| crystal | symmetry | case | expt. | functional | result |
|---|---|---|---|---|---|
| GaB5N3P3 | No. 8 | - | - | PBEsol | volume 9.7 Å³ per atom |
| cadmium tin zinc telluride (Cd2SnZn2Te5) | No. 9 | - | - | PET-MAD-S 1.6 (machine-learned potential) | volume 33.6 Å³ per atom |
| V-Ag compound V7Ag | No. 139 | - | - | LDA | calculated band gap 0.00 eV |
| wolframite-type InVO4 | P2/c | +1.6% biaxial strain in the (001) plane | - | HLE17 | calculated smallest direct gap 1.644 eV |
| HfH2Te2 | No. 12 | - | - | r2SCAN+D3(BJ) | energy of formation -0.56 eV per atom |
| ordered Ba0.5Sr0.5Al2S2Se2 | No. 21 | - | - | PBEsol | volume 25.7 Å³ per atom |
| Co-Ni compound Co5Ni7 | No. 65 | - | - | r2SCAN | volume 10.6 Å³ per atom |
| strontium manganese germanide (SrMnGe) | No. 129 | - | ordered moment = 3.29 μB (for Mn, at a low temperature, by neutron diffraction) | PBEsol | density of states within about 0.2 eV of the Fermi level 0.663 states/eV per atom; spin polarisation near the Fermi level -29.58 %; largest spin moment on one atom 2.297 μB; magnetocrystalline anisotropy (positive for an easy axis) 0.197 meV/atom; magnetocrystalline anisotropy per volume (positive for an easy axis) 1.330 MJ/m³; orbital moment of the most magnetic element 0.026 μB |